gaspéite (nickel(II) carbonate), FM ordering
functional: PBE
maximum atom-resolved spin moment: 1.642 μB
experiment: NiCO3 (R-3c): ordered moment = 1.9 μB (for Ni, at 4.5 K, by neutron diffraction, on a powder)

VI2 (space group P-3m1)
functional: HSEsol
net spin moment: 1.0 μB per atom

B2Te5 (space group I4/m)
functional: PET-OMAD-S (machine-learned potential)
formation energy per atom: 0.2 eV atom⁻¹

FeRb2CsF5 (space group P4/mbm)
functional: r²SCAN
maximum atom-resolved spin moment: 3.700 μB